DFT results

1. In₂TeSe (#187): AMSET (on r²SCAN's bands) mobility of electrons in the cell 863.9 cm²/(V s), mobility of holes in the cell 223.5 cm²/(V s)
2. Bi₂ZrCs₂ (#72), (0 1 0) face: r²SCAN ionization energy 2.38 eV
3. Pd₂Th₃Ge₄ (#12), (0 0 1) face: r²SCAN work function 3.81 eV
4. Ba2O(SeO4) (C2/m): r²SCAN electronic permittivity by r2SCAN 3.05
5. SrB2O4 (Pbcn): diffusion Monte Carlo on cohesion (with LDA's fixed nodes) cohesive energy by diffusion Monte Carlo 6.51 eV per atom
6. AlNaSe₂ (#140): r²SCAN shear modulus 12 GPa, Young's modulus 32 GPa
7. SnTi₃O (#221): r²SCAN magnetic moment 0.67 μB per atom
8. SnP₂S₆ (#146): HSE06, with r²SCAN's spin-orbit correction calculated band gap in the cell 2.16 eV; vs experiment: band gap 2.3 eV (layered rhombohedral R3, single crystal, UV-Vis-NIR transmission)
9. B20 MnSi (P213): r²SCAN formation energy -0.33 eV per atom; vs experiment: formation enthalpy -0.305 eV/atom (298 K)
10. FeTiSi (#189): r²SCAN shear modulus 100 GPa, Young's modulus 249 GPa
11. LiGe₃SbTe₅ (#160), (0001) face: r²SCAN+rVV10 (remark: may be polar) surface energy 0.52 J/m²
12. Ti15VO24 (P1): HSE formation energy -3.05 eV per atom
13. γ-Ti₃Na₂Cl₈: r²SCAN+rVV10 bulk modulus 31 GPa
14. wurtzite LiCl: the relaxation of a second structure type (r²SCAN+rVV10) calculated change of the functional's gap to the rock-salt form 0.69 eV, change of volume to the rock-salt form -18.4 %
15. Cu₂MgP₂O₈ (#2): r²SCAN+U largest atomic moment 0.74 μB, magnetisation 0.00 T, lead of parallel spins over the best other order -10 meV per magnetic atom
16. CdSiSb2 (I-42d), (102) surface: r²SCAN+rVV10 surface energy 0.63 J/m²
17. Sr3Co2O6 (R-3c): HSE formation energy -2.17 eV per atom
18. HfZnN₂ (#156): r²SCAN volume 12.1 Å³ per atom
19. VCs₂F₅ (#123): r²SCANh volume 21.7 Å³ per atom
20. ScNi3Ga2 (P63/mmc): r²SCAN formation energy -0.56 eV per atom
21. CaMgO2 (Pmmn): AFQMC on cohesion (with the RPA's size correction) cohesive energy by AFQMC 5.26 eV per atom, share of the cohesive energy that comes from correlation 33 %
22. SrO2 (I4/mmm): r²SCAN density 4.75 g/cm³, cohesive energy 4.58 eV/atom; vs experiment: density 4.78 g/cm³ (tetragonal, 298 K)
23. Li2Pd6B (P4/mmm): r²SCAN formation energy -0.32 eV per atom
24. calcium-ferrite-type Ga₂CaO₄, (1 0 0) face: r²SCAN ionization energy 4.36 eV